[MACE-MPA-0 (machine-learned potential)] Pb3TiZr2O9 in Cmmm: lowest Γ-point phonon frequency excluding acoustic modes (imaginary reported as negative) = -136.8 cm^-1
[DFT (PBE)] Ge3Si3N8 in P-6, No. 174, -3% (0001) biaxial strain, out-of-plane dimension fixed: orientationally averaged effective hole mass (harmonic average) = 1.491 m₀, energy difference ΔE with respect to the unstrained lattice = 31.97 meV atom⁻¹, half-trace of the in-plane stress tensor (compression negative) = -15.21 GPa
[DFT-LDA] orthorhombic SiSe2, -0.5% equibiaxial strain in (100): average electron effective mass = 0.53 m₀
[PBE+D3(BJ)] MoOS in P4/nmm, No. 129: ΔHf = -0.90 eV/atom
[rVV10] CoBN2 in P-6m2, No. 187: ΔHf = 0.12 eV/atom
[GFN1-xTB (tight binding)] B4N3P in P-6m2 (remark: doubtful: it relaxed to a cell whose proportions differ from the given one's by over 8%): lowest Γ-point phonon frequency excluding acoustic modes (imaginary reported as negative) = -734.4 cm^-1
[r2SCAN meta-GGA] IrPdSi2 in Pmn21, No. 31: lattice constant a = 3.509 Å, b = 5.448 Å, lattice constant c = 6.070 Å, theoretical density = 10.15 g/cm³, nearest-neighbor distance averaged over all atoms = 2.397 Å, shortest Ir–neighbor distance in the first coordination shell = 2.409 Å
[PET-MAD-S 1.6 (machine-learned potential)] CdSn2As2 in R-3m (remark: without LO-TO splitting): ω_max(Γ) = 179 cm^-1
[GW (G0W0@PBE)] CsCl in F-43m, No. 216: computed VBM–CBM gap = 7.19 eV [observed: CsCl (Pm-3m): band gap 8.3 eV]
[HSE06@PBE] SnBr4 in P21/c, +1.5% shear strain between [010] and [001]: computed minimum vertical band gap = 3.686 eV
[HSE06 hybrid DFT] orthorhombic CsAlH4: computed minimum vertical band gap = 6.216 eV
[DFT (PBE)] SnPtSe4, 2D slab, biaxial in-plane strain ε = -1.5%: IP = 5.39 eV
[DFT (PBEsol)] Cd4HgTe5 in R3m, +1.6% biaxial strain in the (0001) plane: strain perpendicular to the (0001) plane = -1.311 %
[DFT (PBE)] ZrSi2O6 in C222, No. 21, +4.5% (001) biaxial strain, out-of-plane dimension fixed (remark: doubtful): orientationally averaged effective hole mass (harmonic average) = 2.857 m₀, energy difference ΔE with respect to the unstrained lattice = 44.03 meV atom⁻¹
[DFT (PBE)] La2AuZn in P4/mmm, No. 123, +0.8% equibiaxial strain in (001): strain perpendicular to the (001) plane = -0.803 %
[DFT (PBEsol)] MgZnO2 in P3m1, P3m1 order with 50% unlike pairs: atomic volume = 11.9 Å³ per atom
[DFT (PBE)] La2TiBiO6 in R3, at 4 GPa (remark: doubtful: the run may have ended in a false, metastable or unconverged electronic or spin state): net spin moment = 0.00 μ_B/atom
[PBE+U] LiPt2CuO6 in R32: net spin moment = 0.00 μ_B/atom
[r2SCAN+rVV10] W2ReS5Se, 2D slab: average DOS within approximately ±0.2 eV of the Fermi level = 0.229 states/eV per atom, spin polarization near EF = 50.38 %, highest spin moment of any atom = 0.781 μ_B
[DFT (PBEsol)] Cr4MnFeB4 in P4/m, No. 83: ΔHf = -0.48 eV/atom
[DFT (PBEsol)] YCu2InO4 in P-3m1, No. 164: average electron effective mass = 0.47 m₀
[rev-vdW-DF2] ScB2N3 in P63/mcm, No. 193 (remark: without LO-TO splitting): ω_max(Γ) = 1187 cm^-1
[DFT (PBEsol)] Sn in Fm-3m: average DOS within approximately ±0.2 eV of the Fermi level = 0.528 states/eV per atom, Fermi-surface average of vF = 14.97 10⁵ m/s
[DFT-LDA] GeF2 in Fm-3m, No. 225: theoretical density = 4.719 g/cm³, nearest-neighbor distance averaged over all atoms = 2.330 Å, lattice constant a = 5.380 Å, average of the 8 shortest interatomic distances from the Ge site = 2.330 Å [observed: GeF2 (orthorhombic, P212121): density 3.64 g/cm³ (298 K)]
[MACE-MPA-0+D3(BJ) (machine-learned potential)] Rb3Ge3Br2ClI6 in Cm, No. 8: atomic volume = 39.0 Å³ per atom
[DFT (PBEsol)] CoAl in R-3m: net spin moment = 0.31 μ_B/atom
[PET-OMat-S (machine-learned potential)] ReVAsP in P3m1, No. 156, 1.5 GPa: atomic volume = 14.5 Å³ per atom
[DFT (PBEsol)] YbZn2Sb2 in P-3m1, No. 164, at the lattice parameters of YbMg2Sb2: nearest-neighbor distance averaged over all atoms = 2.876 Å, average of the 4 shortest interatomic distances from the Zn site = 2.786 Å
[DFT (PBEsol)] CdBe4STe4 in Imm2, No. 44: orientationally averaged effective hole mass (harmonic average) = 0.287 m₀
[PET-OMat-S (machine-learned potential)] Ag2CoPb in Fm-3m (remark: not the ground state): c11 = 63.78 GPa, c12 = 82.61 GPa, c44 = 16.76 GPa
[WC] GaSc3O6 in R3, No. 146, +0.5% equibiaxial strain in (0001): computed VBM–CBM gap = 4.20 eV
[mBJ] MgSnN2 in P3m1: computed VBM–CBM gap = 0.60 eV [observed: MgSnN2 (alloy, Fm-3m): band gap 2.3 eV]